Task: estimate the PET-OMat-S (machine-learned potential) result for ordered GeSe₀.₅Te₀.₅ (Cm, monoclinic) (Cm chemical order, 56% hetero-pairs).
Answer: average volume per atom 26.3 Å³ per atom

Task: estimate the DFT (r2SCAN) result for LaThRu₆B₄ (P6/mmm, hexagonal) (biaxially strained by -2% in the (101̄0) plane).
Answer: density of states within about 0.4 eV of the Fermi energy 0.648 states/eV per atom, elastic strain energy 13.75 meV/atom and direction-averaged in-plane stress σ_ip (positive for tension) -8.476 GPa

Task: estimate the rev-vdW-DF2 result for Ga₂AlBN₄ (P6̄m2, hexagonal).
Answer: ΔH_f -0.20 eV per atom

Q: What does rev-vdW-DF2 give for SrMgI₄ (R3̄m, rhombohedral)?
A: The ΔH_f is -1.48 eV per atom.

Task: estimate the RPBE result for FeRu (P4/mmm) (remark: doubtful; without LO-TO splitting).
Answer: ω_max(Γ) 149 1/cm

Task: estimate the DFT-PBEsol result for Li₄InVO₆ (Cm, monoclinic) (biaxially strained by +1% in the (001) plane).
Answer: average volume per atom 11.6 Å³ per atom

Q: What does DFT (r2SCAN) give for RhBi2 (P21/c) (-1.5% biaxial strain in the (001) plane)?
A: The average volume per atom is 24.4 Å³ per atom.
In experiments on unstrained RhBi2 (P21/c), the volume is 24.14 Å³/atom (diffraction).

Q: What does DFT-PBE give for Sc4YAl2N7 (R3m) (at 12 GPa)?
A: The dilatation ΔV/V is -5.246 %.